First-principles data

According to DFT (r2SCAN), strontium iron arsenide (SrFe2As2) [I4/mmm] has a volume of 20.0 Å³/atom. In the lab, it shows a volume of 19.04 Å³/atom (diffraction).
According to DFT (r2SCAN), Mn6Co4Ga2Al3 [I4/mmm] has a volume of 12.6 Å³/atom.
According to DFT (r2SCAN), MoMnP [Pnma] has a volume of 12.7 Å³/atom.
According to DFT (r2SCAN), BaCoO2 [I-42d] has a volume of 15.3 Å³/atom. Measurements on BaCoO2 (P3121) find a volume of 16.62 Å³/atom (diffraction).
According to DFT (r2SCAN), TiCo3 [Fm-3m] has a volume of 12.1 Å³/atom. Experiment gives TiCo3 (Pm-3m) a volume of 11.80 Å³/atom (diffraction).
At the r2SCAN+U+rVV10 level, manganese(I) chloride (MnCl) [I4/mmm] shows a volume of 22.1 Å³/atom.
At the DFT (r2SCAN) level, BaSr2SiO5 [I4/mcm] shows a volume of 14.9 Å³/atom.
At the DFT (r2SCAN) level, B20 manganese silicide [P2_13] shows a volume of 11.8 Å³/atom. In the lab, it shows a volume of 11.84 Å³/atom (diffraction).
At the r2SCAN+U level, corundum-type chromium sesquioxide shows a volume of 9.7 Å³/atom. Experiment gives it a volume of 9.64 Å³/atom (diffraction).
At the r2SCAN+U+rVV10 level, Cs2MnCl5 [P4/mmm] shows a volume of 32.3 Å³/atom.
According to DFT (r2SCAN), MnCoB [P4/mbm] has a volume of 9.4 Å³/atom.
At the DFT (r2SCAN) level, CaYMn2Si2 [P4mm] shows a volume of 19.9 Å³/atom.
According to DFT (r2SCAN), Ni2In-type MnNiGa has a volume of 13.0 Å³/atom.
At the DFT (r2SCAN) level, Li2ThO3 [Immm] shows a volume of 11.1 Å³/atom.
At the hybrid DFT (HSE06) level, La2Mn2O3Se2 [I4/mmm] shows a volume of 18.1 Å³/atom.
According to r2SCAN+U, FeF3 [P6322] has a volume of 11.8 Å³/atom. As measured, FeF3 (R-3c) has a volume of 12.98 Å³/atom (diffraction).
According to DFT (r2SCAN), lithium fluoride (LiF) [P6_3/mmc] has a volume of 9.3 Å³/atom. In experiments on LiF (Fm-3m), the volume is 8.17 Å³/atom (diffraction).
At the DFT (r2SCAN) level, YFe2B2 [I4/mmm] shows a volume of 11.9 Å³/atom.
At the DFT (r2SCAN) level, scheelite strontium tungsten oxide shows a volume of 14.7 Å³/atom.
At the DFT (r2SCAN) level, KLi2F3 [Immm] shows a volume of 11.4 Å³/atom.
According to DFT (r2SCAN), LaFeCrO6 [P312] has a volume of 12.1 Å³/atom.
According to DFT (r2SCAN), K6BeMoO3F8 [P3m1] has a volume of 16.8 Å³/atom.
According to r2SCAN+U, MnTi2Cl6 [C2/c] has a volume of 24.3 Å³/atom.
At the DFT (r2SCAN) level, orthorhombic neodymium orthochromite shows a volume of 11.5 Å³/atom. Measurements on it find a volume of 11.43 Å³/atom (diffraction).